With rev-vdW-DF2, we obtain for A15 triniobium germanide [Pm-3n, No. 223] a net magnetization of 0.0 μB/atom. With r2SCAN, we obtain for GdCd4O(BO3)3 [Cm] a cell volume per atom of 12 A^3/atom. Experimentally, it has a volume of 12.04 Å³/atom (293 K, diffraction). Calculations on β-sodium disulphide with vdW-DF-cx yield a unit-cell edge length a of 4.491 Å and a unit cell dimension c of 10.177 Å. Experiment gives it a = 4.494, c = 10.228 Å (X-ray rotation and powder photographs). With r2SCAN, we obtain for La3CuGeSe7 [P6_3, No. 173] a cohesion energy of 4.74 eV/atom.